DFT results

Formula	Symmetry	Method	B0 [GPa]	experiment
Te2BrCl	C2/m, #12	r²SCAN+rVV10	17	-
HgGeTe	Imm2, #44	r²SCAN+rVV10	44	-
Mg2Ni3Sn2	R3m	r²SCAN+rVV10	110	-
Li2BaPt	R3m, #160	DFT (r2SCAN)	32	-
CdZn4Te4S	Imm2	r²SCAN+rVV10	54	-
Lu3Ni6Al2	Im-3m, #229	DFT (r2SCAN)	118	-
CaPb2UO6	P2_1/c, #14	DFT (r2SCAN)	54	-
LiAgGeF6	P-31c, #163	DFT (r2SCAN)	46	-
Zn2TeS	P-4m2, #115	r²SCAN+rVV10	64	-
Li5Ti8O16	P1, #1	DFT (r2SCAN)	166	-
Mg2VO3	P-3m1, #164	DFT (r2SCAN)	174	-
Li2BaMnV2O8	P-3	r²SCAN+U	84	-
Tm3NiRhIn4	P-6, #174	r²SCAN+rVV10	93	-
LiYAg2Sb2	P-3m1, #164	DFT (r2SCAN)	66	-
V3N2	R-3c	DFT (r2SCAN)	300	-
γ-triphosphorus pentanitride	-	DFT (r2SCAN)	146	bulk modulus 130.3 GPa (powder, high-pressure XRD)